* Ca2Nb2O7 (P-1): r2SCAN cell volume per atom 14.8 Å³/atom; vs measured: Ca2Nb2O7 (Pna21): volume = 12.73 Å³/atom (293 K, diffraction)
* CaGa5O8 (F-43m): r2SCAN cell volume per atom 11.3 Å³/atom